PbSi3CGe3 (space group No. 25) was studied in LAK, where its formation energy equals 0.32 eV per atom. Within HSE06 hybrid DFT, AlIn2NP2 (space group No. 156) is found to have a formation energy of -0.30 eV per atom. Within r2SCAN meta-GGA, Al3Ga3InSb7 (space group No. 160) is found to have a formation energy of -0.23 eV per atom. Within DFT-LDA, Ba4TeSe3 (space group R-3m) is found to have a formation energy of -2.02 eV per atom. BeF2 (space group I-42d) was studied in SevenNet-l3i5 (machine-learned potential), where its formation energy equals -3.32 eV per atom. When BeF2 (P3121) is measured, the formation enthalpy is -1027 kJ/mol (298 K, Kubaschewski thermochemical tables). Al3Zn2IrY3 (space group No. 189) was studied in DFT-LDA (remark: doubtful: it includes the strain energy of another functional's geometry), where its formation energy equals -0.64 eV per atom. AlCuZr2 (space group No. 139) was studied in TM, where its formation energy equals -0.26 eV per atom. Within HSE06 hybrid DFT, MnCa2O3 (space group No. 71) is found to have a formation energy of -2.61 eV per atom. CoYBN (space group No. 129) was studied in r2SCAN meta-GGA, where its formation energy equals -1.17 eV per atom. CdHg3Sn4Se4 (space group P3m1) was studied in DFT-LDA (remark: doubtful: it includes the strain energy of another functional's geometry), where its formation energy equals -0.23 eV per atom. Sn8Au2PdNi (space group No. 139) was studied in HSE06 hybrid DFT, where its formation energy equals -0.17 eV per atom. Within r2SCAN-L, Mo6SiAs (space group No. 200) is found to have a formation energy of -0.13 eV per atom. TiHf2S6 (space group No. 12) was studied in rVV10, where its formation energy equals -1.60 eV per atom. Ru2VMg (space group No. 123) was studied in GGA-PBEsol, where its formation energy equals -0.19 eV per atom. Within r2SCAN meta-GGA, HfZrN (space group P3m1) is found to have a formation energy of -1.35 eV per atom. Hf2B (space group No. 166) was studied in HSE06 hybrid DFT, where its formation energy equals -0.51 eV per atom. CaSrF4 (space group No. 123) was studied in RPA@r2SCAN, where its formation energy equals -4.18 eV per atom. Within RPA@r2SCAN, RbIrS2 (space group R3m) is found to have a formation energy of -0.88 eV per atom. Within MS1, MgCu2SnSe4 (space group I-4) is found to have a formation energy of -0.51 eV per atom. PbCd5Se4Te2 (space group No. 156) was studied in PBEsol+D3 (remark: doubtful: it includes the strain energy of another functional's geometry), where its formation energy equals -0.38 eV per atom. Within HSE06 hybrid DFT, PtAl4 (space group I4/mmm) (remark: doubtful: it includes the strain energy of another functional's geometry) is found to have a formation energy of -0.45 eV per atom. Within BEEF-vdW, Ga2InCu3Te6 (space group No. 8) is found to have a formation energy of -0.24 eV per atom. LaRbSe2 (space group No. 164) was studied in r2SCAN meta-GGA, where its formation energy equals -2.06 eV per atom. NiIrLa (space group No. 74) was studied in HSE06 hybrid DFT, where its formation energy equals -0.56 eV per atom. SnGe3S4 (space group No. 6) was studied in rVV10, where its formation energy equals -0.47 eV per atom. CaBa2S3 (space group No. 164) was studied in HSE06 hybrid DFT (remark: doubtful: it includes the strain energy of another functional's geometry), where its formation energy equals -2.26 eV per atom. Within r2SCAN meta-GGA, GeSi7 (space group No. 35) is found to have a formation energy of 0.12 eV per atom. Al2Er (space group No. 191) was studied in GGA-PBEsol (remark: doubtful: the run may have ended in a false, metastable or unconverged electronic or spin state), where its formation energy equals -0.43 eV per atom. RuGe2 (space group No. 140) was studied in PET-OMat-S (machine-learned potential), where its formation energy equals -0.14 eV per atom. Within AM05, BiVSr3O8 (space group No. 160) is found to have a formation energy of -2.32 eV per atom. Within GGA-PBEsol, HfAgBaNaSe4 (space group No. 82) is found to have a formation energy of -1.16 eV per atom. Within HSE06 hybrid DFT, CdCuKS2 (space group No. 67) is found to have a formation energy of -0.82 eV per atom.